LaScSi (I4/mmm) by GGA-PBE -> formation energy -0.62 eV/atom
NbVC2(10-14) slab (R-3m) by r²SCAN -> vacuum work function 3.90 eV
cesium bromide (Cmcm) by HSEsol -> formation energy -1.91 eV/atom; vs lab value: CsBr (Pm-3m): formation enthalpy = -405.8 kJ/mol, or -2.103 eV/atom (298.15 K, evaluated thermochemical data)
PdTa2S5 (C2/m) by GGA-PBE -> magnetization M 0.00 μB per atom
K2SrCr2O8 (R-3m) by r2SCAN+rVV10 -> formation energy -2.39 eV/atom
HoTa4C5 (C2/m) by GGA-PBE -> average volume per atom 11.9 Å3/atom
CaBiOCl3 (Cmmm) by r2SCAN+rVV10 -> average volume per atom 23.6 Å3/atom
URuB4 (Cmmm) by GGA-PBE -> maximum magnetic moment on an individual atom 0.69 μB, magnetization 0.00 T, magnitude of the spin polarisation of the Fermi-level density of states 0.0 %, energy advantage of parallel spin alignment over the best alternative arrangement -4 meV per magnetic atom
NaBC (P63/mmc) by r2SCAN, of the electrons alone, at long wavelengths -> optical index n 2.791, birefringence Δn 1.079
SbAsS3 (Pnn2) by r2SCAN+rVV10 -> average volume per atom 24.9 Å3/atom
Nb3Mn3Ge2As (P-62m) by GGA-PBE -> average volume per atom 14.8 Å3/atom
Ba2CaPoO6 (C2/m) by r2SCANh -> magnetization M 0.00 μB per atom
PtBrCl (P-1) by HSE -> theoretical direct gap E_g^dir 2.43 eV
MnVO(PO4) (C2/c) by r2SCAN+U -> magnetization M 0.00 μB per atom
Ti2FeCo2Sb2 (P-4m2) by r2SCAN+rVV10 -> theoretical energy band gap 0.00 eV
Ti3Sn (Pm-3n) by GGA-PBE -> formation energy -0.29 eV/atom
YBiCr2O8 (F222) by r2SCAN+U -> average volume per atom 13.7 Å3/atom
NiFe3O6 (R3) by r2SCAN+U (remark: the magnetic order is undecided) -> maximum magnetic moment on an individual atom 3.89 μB, magnetization 0.23 T, magnitude of the spin polarisation of the Fermi-level density of states 100 %, energy advantage of parallel spin alignment over the best alternative arrangement -141 meV per magnetic atom
Al(OH)F2 (I4_122) by GGA-PBE -> magnetization M 0.00 μB per atom
vanadium(III) oxyfluoride (P2_1/m) by r2SCAN+rVV10 -> volumetric mass density 4.79 g/cm^3, E_coh 5.85 eV/atom; vs lab value: VOF (rutile, P42/mnm): density = 4.41 g/cm³ (X-ray density, X-ray cell)
Sc2CO (R-3m) by r2SCAN+rVV10 -> magnetization M 0.00 μB per atom
MoSi2N4 (P6_3/mmc) by r2SCAN+rVV10 -> magnetization M 0.00 μB per atom
NiZr4S8 (P3m1) by r²SCAN -> formation energy -1.66 eV/atom
Ta3CN (P3m1) by r²SCAN -> magnetization M 0.00 μB per atom
Na5AuF4 (R-3m) by r2SCAN+rVV10 -> formation energy -2.38 eV/atom
MgCoGa2 (Pnma) by GGA-PBE -> formation energy -0.28 eV/atom
NaMgCoH6 (F-43m) by GGA-PBE -> magnetization M 0.00 μB per atom
CaCo2SiAs (P4/mmm) by r²SCAN -> average volume per atom 15.6 Å3/atom
Y2Fe8Co9 (P6/mmm) by r²SCAN -> volumetric mass density 7.68 g/cm^3, E_hull (compound itself excluded from the hull) 140 meV atom⁻¹, E_coh 4.69 eV/atom, density of states at the Fermi level 0.43 per eV per atom
lithium metaphosphate (Cc) by G₀W₀@r2SCAN, before the exciton -> theoretical QP gap E_g (G₀W₀, no e–h interaction) 9.81 eV
Li2Ag4(CO3)3 (P1) by HSE -> theoretical direct gap E_g^dir 2.59 eV
WC-type zirconium monosulfide (P-6m2) by GGA-PBE -> G 87 GPa, modulus of elasticity 216 GPa